We ran HSE06@PBE on a free-standing 2D crystal of LiBr and found that its electron affinity is 1.69 eV.
Measurements on SiC (cubic, F-43m) find a smallest direct gap of 6.0 eV (300 K). When 4H-SiC is calculated with PBE0@PBE, the calculated smallest direct gap is 5.079 eV.
We ran MACE-MPA-0+D3(BJ) (machine-learned potential) on monoclinic SnSSe (space group #10) and found that its volume is 23.8 Å³ per atom.
When orthorhombic As$_{4}$S$_{4}$TeSe (space group #44) (-1.5% uniaxial strain along [100]) is calculated with HSE06@PBE, the calculated band gap is 2.16 eV.
We ran PBE+D3(BJ) on trigonal ZrHf$_{2}$S$_{4}$Se$_{2}$ (space group #156) (+0.5% biaxial strain in the (0001) plane) and found that its strain normal to the (0001) plane is -0.204 %.
Measurements on PbS (Fm-3m) at ambient pressure find a shear modulus of 31.9 GPa (295 K, Voigt-Reuss-Hill average of measured elastic constants). Measurements on PbS (cubic, Fm-3m) at ambient pressure find a Young's modulus of 84 GPa (293 K, polycrystal average from single-crystal data) and a Poisson's ratio of 0.27 (polycrystal, 293 K). Measurements on PbS (galena, Fm-3m) at ambient pressure find a C11 of 127 GPa (single crystal, 298 K), a C12 of 29.8 GPa (single crystal, 298 K) and a C44 of 24.8 GPa (single crystal, 298 K). When rock salt PbS (space group #225) (at 4 GPa) is calculated with PET-OMat-S (machine-learned potential), the shear modulus (Hill average) is 27.84 GPa, the Young's modulus (Hill average) is 73.23 GPa, the elastic constant C11 is 164.3 GPa, the elastic constant C12 is 17.02 GPa, the elastic constant C44 is 12.50 GPa and the Poisson's ratio (Hill average) is 0.315.
We ran LDA on a free-standing 2D crystal of GeSnS$_{2}$Se$_{2}$ (-2.4% uniaxial strain along a shortest lattice vector) (remark: doubtful: the gap is so narrow that the bands may be crossed or inverted) and found that its calculated smallest direct gap is 0.518 eV.
When Ba2ZnBiSb (space group Ima2) is calculated with LDA (remark: doubtful: the gap is so narrow that the bands may be inverted), the mean electron effective mass is 0.81 electron masses.